DFT results

When NbVSi2 (space group Cmmm) is calculated with GGA-PBE, the atomic volume is 14.5 Å^3/atom. We ran r2SCAN+rVV10 on orthorhombic HfGeTi<sub>2</sub>O<sub>8</sub> (space group #25) and found that its atomic volume is 10.9 Å^3/atom. When cubic FeCo<sub>3</sub> (space group #221) is calculated with PET-OMat-S (machine-learned potential), the atomic volume is 11.1 Å^3/atom. We ran GGA-PBEsol on bcc Au and found that its atomic volume is 17.1 Å^3/atom. As measured, Au (Fm-3m) has a volume of 16.88 Å³/atom (293 K, diffraction). When cubic In<sub>4</sub>Bi<sub>3</sub>Sb (space group #215) is calculated with LDA, the atomic volume is 35.9 Å^3/atom. When rhombohedral CoNiSi<sub>4</sub> (space group #166) (biaxially strained by -2.4% in the (11-20) plane) is calculated with GGA-PBE, the atomic volume is 12.6 Å^3/atom. We ran MACE-MPA-0 (machine-learned potential) on cubic AuS (space group #225) and found that its atomic volume is 18.3 Å^3/atom. When monoclinic ordered Sn<sub>0.5</sub>Si<sub>0.5</sub>O<sub>2</sub> (space group #7) (biaxially strained by +1% in the (001) plane) is calculated with TPSS, the atomic volume is 16.5 Å^3/atom.